formula; space group; case; functional; remark; result; experimental value
brookite (titania); -; strained +6.75% in shear between [100] and [001]; DFT (r2SCAN); -; lowest optical-branch frequency at the BZ center (negative for an imaginary mode) 101.7 cm^-1; -
V2MoO8; Cmm2; -; DFT (PBEsol); -; mean atomic volume 13 Å³ per atom; volume 13.18 Å³/atom (diffraction)
Al2Li2SeS3; C2; -; MACE-MPA-0 (machine-learned potential); without LO-TO splitting; maximum zone-center phonon frequency (no LO-TO splitting) 413 cm^-1; -
Y-Ni-Ag compound Y3Ni2Ag; P4/mmm; -; PBEsol+DMFT; -; "largest paramagnetic-state d-shell local moment at long times 0.068 μ_B; largest instantaneous d-shell magnetic moment 1.015 μ_B; QP mass enhancement 1.136"; -
calcium cadmium zinc oxide CaCd2ZnO4; Imma; -; HISS+SOC; -; calculated band gap 2.9 eV; -
ordered Zr0.5Ti0.5Si; P2_1/m; -; DFT (LDA); doubtful: it includes the strain energy of another functional's geometry; ΔE_f -0.9 eV atom⁻¹; -
Al-La-Pt-Ga compound Al2LaPtGa; I4mm; -; DFT (r2SCAN); -; "phonon-induced electrical resistivity parallel to the basal plane at 300 K 23.44 micro-ohm cm; ρ_ph(300 K) along c 41.75 micro-ohm cm; electron-phonon coupling constant λ 0.514; average distance an electron travels between collisions at 300 K 6.700 nm"; -
TaO; R-3m; at 8 GPa; DFT (LDA); -; lowest optical-branch frequency at the BZ center (negative for an imaginary mode) 226.2 cm^-1; -
MgBe2As2; P-3m1; -; DFT (r2SCAN); -; calculated direct band gap 2.873 eV; -
magnesium indium selenide (MgIn2Se4); I-42m; under biaxial strain of -0.8% in the (110) plane; hybrid DFT (HSE06); -; strain component in the direction normal to (110) 0.337 %; -
W-Ru compound W5Ru3; Cmmm; -; WC; -; DOS within ~0.2 eV of E_F 0.604 states/eV per atom; -
Sc-Ru-Co-In compound ScRuCoIn; F-43m; -; rSCAN; -; "DOS within ~0.2 eV of E_F 0.935 states/eV per atom; average Fermi velocity 2.932 10⁵ m/s"; -
Ni4TeS3; Pm; -; TM; -; DOS within ~0.2 eV of E_F 0.731 states/eV per atom; -
AgCu5; P4/mmm; -; BEEF-vdW; -; mean atomic volume 13 Å³ per atom; -
beryllium mercury magnesium telluride BeHg2MgTe4; I-4; -; SCAN; -; calculated direct band gap 0.972 eV; -
Sr-Mg-Zn-Al compound SrMgZnAl2; I-4m2; -; MACE-MPA-0 (machine-learned potential); -; ΔE_f -0.2 eV atom⁻¹; -
Sc2IrAg; Fm-3m; -; DFT (LDA); -; mean atomic volume 17 Å³ per atom; -
Ag-In compound Ag6In; C2/m; -; PET-OMAD-S (machine-learned potential); -; mean atomic volume 17 Å³ per atom; -
NiCuPb2; P-3m1; -; DFT (r2SCAN); -; "density 11.38 g/cm3; average nearest-neighbor distance ⟨d_NN⟩ 2.650 Å; cell parameter a 4.174 Å; lattice parameter c 5.189 Å; average distance from the Pb site to its 6 nearest neighbors 2.737 Å"; -
SrSbAs2; C2/m; -; DFT (PBEsol); -; mean atomic volume 27 Å³ per atom; -
rock-salt GeSe; Fm-3m; -; DFT (PBEsol); -; mean atomic volume 22 Å³ per atom; GeSe (Pnma): volume 22.57 Å³/atom (diffraction)
Zr-Au-Ag compound Zr2AuAg; Pmmm; -; OFR2; -; ΔE_f -0.3 eV atom⁻¹; -
NbTa4CN4; P3m1; -; DFT (PBEsol); -; ΔE_f -1.1 eV atom⁻¹; -
ordered Cd0.75Zn0.25Se; P-43m; -; DFT (PBEsol); -; calculated direct band gap 0.621 eV; -